Calculated properties

[PET-OMAD-S (machine-learned potential)] CaPt5 [P6/mmm, #191]: V/N = 18 Å³/atom
[PBEsol] zinc-blende AlN: V/N = 10 Å³/atom [measured: AlN (P63mc): volume 10.43 Å³/atom (diffraction)]
[PBE] Na2MnCl4 [Pbam, #55]: V/N = 23 Å³/atom [measured: volume 22.66 Å³/atom (diffraction)]
[PET-OMat-S (machine-learned potential)] CrMnSe2 [P-3m1] (remark: not the ground state): V/N = 19 Å³/atom
[PET-OMat-S+D3(BJ) (machine-learned potential)] AgP2BiSe6 [R-3, #148]: V/N = 25 Å³/atom [measured: volume 25.30 Å³/atom (293 K, diffraction)]
[SCAN] Ca2SnPBr3 [P4/mmm, #123]: V/N = 29 Å³/atom
[MACE-MPA-0+D3(BJ) (machine-learned potential)] Al4TeSSe2 [P3m1, #156]: V/N = 25 Å³/atom
[r²SCAN] Ge3Si5 [Pm]: V/N = 21 Å³/atom